First-principles data

ZnAl$_{2}$Se$_{4}$ (zinc aluminum selenide) [I-42m]; vdW-DF2; calculated smallest direct gap: 2.006 eV; vs expt.: ZnAl2Se4 (I-4): band gap 3.52 eV (13 K, optical energy gap)